Q: What does HSE06 hybrid DFT give for BiAlO₄ (Cmmm)?
A: The atomic volume is 11.1 Å³/atom.

Q: What does optB86b-vdW give for Y3ScO (Pm-3m)?
A: The atomic volume is 22.5 Å³/atom.

Q: What does PET-OMat-S (machine-learned potential) give for Mg₄SSeTe₂ (R3m)?
A: The atomic volume is 29.5 Å³/atom.

Experiment gives LiSrAs (Pnma) a volume of 23.13 Å³/atom (295 K, diffraction).
Q: What does DFT-LDA give for LiSrAs (P-6m2)?
A: The atomic volume is 22.7 Å³/atom.

Task: estimate the r2SCAN meta-GGA result for Ag2CdGeTe4 (I-42m).
Answer: atomic volume 32.3 Å³/atom

Task: estimate the r2SCAN meta-GGA result for InNiRh₂B (P4/mmm).
Answer: atomic volume 13.1 Å³/atom

Task: estimate the DFT (PBEsol) result for Bi₄As₂Se₃S (Cm).
Answer: atomic volume 26.3 Å³/atom

Q: What does r2SCAN meta-GGA give for Cu4Hg2SiGeS8 (Pm)?
A: The atomic volume is 19.6 Å³/atom.

Task: estimate the vdW-DF2 result for NiTiGe (Pnma) (+2% uniaxial strain parallel to [010]).
Answer: atomic volume 15.1 Å³/atom

Q: What does r²SCAN+D3(BJ)-ATM give for CdAgCu (I4mm)?
A: The atomic volume is 16.0 Å³/atom.

Q: What does r2SCAN meta-GGA give for MgFe2SiP (I4mm)?
A: The atomic volume is 13.2 Å³/atom.

Task: estimate the r²SCAN+rVV10 result for InSc₇O₁₂ (Pm).
Answer: atomic volume 10.4 Å³/atom

Task: estimate the DFT (PBEsol) result for Ca₂SrBaO₂Te₂ (P3m1).
Answer: atomic volume 28.5 Å³/atom

Q: What does r2SCAN meta-GGA give for Fe₂BaC₂ (I4/mmm) ((001)-plane biaxial strain: +1.5%)?
A: The atomic volume is 14.1 Å³/atom.

Q: What does optB88-vdW give for GaAuTe₂ (I4̄2d)?
A: The atomic volume is 31.7 Å³/atom.

Experimentally, Cu3AsS4 (Pmn21) has a volume of 18.37 Å³/atom (diffraction).
Q: What does SOGGA give for Cu₃AsS₄ (P4̄3m)?
A: The atomic volume is 17.6 Å³/atom.

Task: estimate the LAK result for Pd₂ZrP₂ (P3̄m1).
Answer: atomic volume 17.2 Å³/atom

Q: What does HSE06 hybrid DFT give for ZrMnCoGe (F-43m) (+3% biaxial strain in the (001) plane)?
A: The atomic volume is 14.0 Å³/atom.

Task: estimate the r²SCAN+D3(BJ) result for Pt₂TiS₃Se₃ (P3m1) ((0001)-plane biaxial strain: -1.5%).
Answer: atomic volume 20.4 Å³/atom

In the lab, Na3P (P63/mmc) shows a volume of 23.32 Å³/atom (165 K, diffraction).
Task: estimate the r2SCAN meta-GGA result for hexagonal Na₃P.
Answer: atomic volume 22.9 Å³/atom

Q: What does DFT (PBEsol) give for TiHfGe₄ (Amm2) ((001)-plane biaxial strain: +1.2%)?
A: The atomic volume is 16.8 Å³/atom.

Q: What does PET-MAD-S 1.6 (machine-learned potential) give for Zn₃AuCa₂ (R3̄m)?
A: The atomic volume is 19.9 Å³/atom.

Q: What does optB88-vdW give for CdAg₂GeSeTe₃ (Cm)?
A: The atomic volume is 32.1 Å³/atom.

Q: What does r2SCAN meta-GGA give for NbW2Mo9 (Immm) (+0.75% biaxial strain in the (010) plane)?
A: The atomic volume is 16.0 Å³/atom.

Task: estimate the r²SCAN+D3(BJ) result for IrSCl (P3m1).
Answer: atomic volume 19.4 Å³/atom

Task: estimate the r2SCAN meta-GGA result for InScSe₂ (P6₃/mmc) ((0001)-plane biaxial strain: -1%).
Answer: atomic volume 25.0 Å³/atom

Task: estimate the r²SCAN+rVV10+SOC result for SnHgCuAgTe₄ (I4̄) (6 GPa).
Answer: atomic volume 28.5 Å³/atom

Q: What does r2SCAN meta-GGA give for CaP (P-6m2)?
A: The atomic volume is 24.4 Å³/atom.

Q: What does SOGGA give for GaRhPdTi (I4̄m2)?
A: The atomic volume is 14.0 Å³/atom.

Q: What does HSE06 hybrid DFT give for AuAg₃Sr₄P₂Sb₂ (Imm2)?
A: The atomic volume is 26.1 Å³/atom.

Task: estimate the r2SCAN meta-GGA result for GaCsSe₂ (C2/c).
Answer: atomic volume 35.0 Å³/atom

Q: What does HSE06 hybrid DFT give for Au₂KCsF₈ (Imm2)?
A: The atomic volume is 19.0 Å³/atom.